First-principles data

PBEsol run on Ag1 Cu3 O2(110) surface in Cmce, orthorhombic, film 8.8 angstroms in thickness (remark: doubtful: the cells may differ in a second way, such as a distortion that only some of them made, so their differences needn't come from the stated change) finished: electron affinity = 4.77 eV
SevenNet-l3i5 (machine-learned potential) run on Cl1 Tl1 in Fm-3m, cubic, neutral V_Cl defect, 32-atom supercell, Cl-rich conditions finished: defect formation energy = 2.23 eV
PBE run on ordered TaAs0.25P0.75 in C2, monoclinic finished: volume = 16.3 Å³/atom
PET-MAD-S 1.6 (machine-learned potential) run on Ag5 Au1 In1 Sn1 in I212121, orthorhombic finished: volume = 18.7 Å³/atom
CHGNet 0.3.0 (machine-learned potential) run on VCrF6 in R-3 finished: transverse speed of sound in a polycrystal = 2.519 km/s, elastic Debye temperature = 351.3 K
PBEsol run on Ga3AsP2 in Cmc21, (100) surface, 11.6 Å film finished: electron affinity = 3.96 eV
PBEsol run on MnCoPdNi in Pmm2, (110) surface, 6.4 Å film finished: net moment = 1.63 μB/atom
PBE0@PBE run on Ca8Bi3SbO2 in Amm2 finished: calculated band gap = 2.30 eV
HSE06@PBE run on Ge3 S2 Se1 Sn3 Te3 in Cm, monoclinic finished: calculated band gap = 0.28 eV
PBE run on SiO2 in Pna21, (010) surface, 10.7 Å film finished: calculated smallest direct gap = 3.700 eV; vs experimental value: bulk SiO2 (P42/mnm): optical gap 8.75 eV (single crystal, 290 K, optical absorption threshold)
PBEsol run on Ir1 V1, thin (110)-oriented layer, t ≈ 8 Å, outermost Ir atoms replaced with Rh finished: density of states within about 0.2 eV of the Fermi level = 1.237 states/eV per atom, spin polarisation near the Fermi level = 0.40 %, largest spin moment on one atom = 0.163 μB
LDA run on Mo2 S6 W1 in Cm, monoclinic, 2D sheet, 1-layer-thick film finished: electron affinity = 4.41 eV
PBEsol run on K2AgInCl6 in Fm-3m finished: birefringence (extraordinary less ordinary index) = 0.000
PET-OMat-S (machine-learned potential) run on ordered Hf0.5Ti0.5S2, neutral V_Ti defect in a sheet, 36-atom supercell, referenced to the pure elements (remark: doubtful: this method may have relaxed the cell to another structure than the given one) finished: defect formation energy = 5.37 eV
rSCAN run on As1 Ge1 Se1, neutral Se_Ge defect (site 1 of 2) in a sheet, 24-atom supercell, referenced to the pure elements (remark: doubtful: it includes the strain energy of another functional's geometry) finished: defect formation energy = 2.19 eV
PET-OMat-S (machine-learned potential) run on ordered Ge0.75Si0.25 in P3m1, trigonal, neutral V_Ge defect (next to 3 Ge and 1 Si), 36-atom supercell, Ge-rich conditions finished: defect formation energy = 2.62 eV
PBE run on Al1 Ga2 N6 Sc3 in C2/m, monoclinic finished: longitudinal speed of sound in a polycrystal = 8.306 km/s, transverse speed of sound in a polycrystal = 4.623 km/s, elastic Debye temperature = 701.4 K
PBEsol run on ordered TaGa0.5Al0.5(110) surface in Pmmm, orthorhombic, film 9.3 angstroms in thickness finished: mean distance to the nearest neighbour = 2.755 Å, distance between the film's outermost nuclei = 7.508 Å, shortest distance between two atoms = 2.691 Å
PBE run on ordered Hf0.5Ti0.5Si2 in P2/c, monoclinic (remark: doubtful: it includes the strain energy of another functional's geometry) finished: energy of formation = -0.51 eV/atom
MACE-MPA-0 (machine-learned potential) run on Ge2 Se1 Sn1 Te2 in P3m1, trigonal, neutral V_Sn defect, 24-atom supercell, referenced to the pure elements finished: defect formation energy = 0.53 eV
r²SCAN+rVV10 run on C3 Hf2 Ti1 in P2/m, monoclinic finished: density of states within about 0.4 eV of the Fermi level = 0.126 states/eV per atom
LAK run on Si4 Ta1 Ti3 in Pmmm, orthorhombic finished: density of states within about 0.4 eV of the Fermi level = 0.519 states/eV per atom
PBE+D3 run on ordered In0.75Ga0.25Se in P3m1, trigonal, neutral V_In defect (site 3 of 3), 32-site supercell finished: calculated widest gap near the Fermi level = 0.224 eV, calculated gap between filled and empty levels = 0.000 eV
LDA run on ordered Hf0.5Zr0.5NiSn(11-20) surface in R3m, rhombohedral, film 6.4 angstroms in thickness finished: work function = 4.51 eV
LDA run on ordered GaTe0.5Se0.5 in Cm, monoclinic, 2D sheet, 2L (remark: doubtful) finished: electron affinity = 3.97 eV
PBEsol+U run on CdZnAl2Ga2O8 in Imm2 finished: energy of mixing from CdZnGa4O8 and CdZnAl4O8 in the F-43m structure = 5.126 meV/atom
HSE06@PBE run on ordered Cd0.5Mg0.5S0.5Te0.5(11-20) surface in P3m1, trigonal, film 8.6 angstroms in thickness finished: calculated smallest direct gap = 2.693 eV
HSE06 run on Al2PAs in R3m, (11-20) surface, 5.9 Å film finished: electron affinity = 4.97 eV
PBE run on PbCdSSe in R3m, (11-20) surface, 8.0 Å film (remark: doubtful: it includes the strain energy of another functional's geometry) finished: surface energy = 0.07 J/m2
rev-vdW-DF2 run on ordered AlSe0.625S0.375 in P3m1, trigonal finished: calculated widest gap near the Fermi level = 1.213 eV, calculated gap between filled and empty levels = 1.213 eV
PET-OMAD-S+D3(BJ) (machine-learned potential) run on Mo1 Se1 Te1 in Cm, monoclinic (remark: without LO-TO splitting) finished: top optical phonon = 326 cm-1
LDA run on GaAl2Sb3 in Imm2, (010) surface, 19.6 Å film (remark: doubtful: it includes the strain energy of another functional's geometry) finished: surface energy = 0.76 J/m2